Computed values

crystal, space group, system, theory, remark, result, measured
Nb₃Sb, "Pm3̄n, #223", at 4 gigapascals, OFR2, -, V/N 17.7 Å³/atom, Nb3Sb (Pm-3n) at ambient pressure: volume 18.19 Å³/atom (diffraction)
carborundum, "P3m1, #156", +3% axial strain in the [112̄0] direction, DFT (r2SCAN), -, calculated minimum direct band gap 3.208 eV, "unstrained SiC (cubic, F-43m): smallest direct gap 6.0 eV (300 K)"
GeSi₂, "P3̄m1, #164", "ε_biax = +1% in the (0001) plane, all other strains zero", r²SCANh, -, calculated minimum direct band gap 1.779 eV, -
InGa₅Sb₆, "P3m1, #156", -, MACE-MPA-0+D3(BJ) (machine-learned potential), -, lowest optical phonon frequency at Γ (imaginary shown as negative) 26.43 cm⁻¹, -
Nb₂O₂IBr₃, "P1, #1", +3% axial strain in the [010] direction, HISS, -, calculated minimum direct band gap 2.277 eV, -
TiTa₂Pt, "Ama2, #40", -, DFT (PBEsol), without LO-TO splitting, top zone-centre optical mode 350 cm⁻¹, -
TaAu3, P4/mmm, -, mBEEF, -, V/N 16.9 Å³/atom, -
HfPdCu₄, "F4̄3m, #216", -, r²SCAN-L, -, V/N 13.5 Å³/atom, -
GaAl₃N₄, "C2/m, #12", (001)-plane biaxial strain: -1.5%, DFT-LDA, -, calculated minimum direct band gap 3.770 eV, "Al0.75Ga0.25N (alloy, wurtzite, P63mc): band gap 5.25 eV (film, 300 K, deep-UV photoluminescence)"
TiGa₂Al, "I4̄m2, #119", -, SevenNet-l3i5 (machine-learned potential), without LO-TO splitting, top zone-centre optical mode 269 cm⁻¹, -
Ti2TaCu3, P2/m, -, HSE12+SOC, -, calculated band gap 0.00 eV, -
VGeBi, I4mm, -, SCAN, -, N(E) within ~0.2 eV of EF 0.803 states/eV per atom; average Fermi velocity 3.881 10⁵ m/s, -
LiNbIrTl, F-43m, -, PBEsol on HSE06 bands + spin-orbit coupling, -, orientation-averaged electron mobility at room temperature 35.52 cm² V⁻¹ s⁻¹; directionally averaged hole mobility at room temperature 433.3 cm² V⁻¹ s⁻¹, -
MgLaCu₂P₂, "P3̄m1, #164", -, HSEsol, -, elastic modulus C33 104.4 GPa; elastic modulus C44 33.11 GPa; ν (Hill average) 0.298; longitudinal acoustic velocity (polycrystalline average) 5.195 km/s; polycrystalline transverse sound velocity 2.787 km/s; Debye temperature from elastic wave velocities 359.9 K, -
cubic ZrPt₃, -, (001)-plane biaxial strain: +1.5%, DFT (r2SCAN), -, lowest optical phonon frequency at Γ (imaginary shown as negative) 100.3 cm⁻¹, -
MgCdSc₈Zr₂, "I4/mmm, #139", (110)-plane biaxial strain: +1.6%, hybrid DFT (HSE06), -, V/N 24.5 Å³/atom, -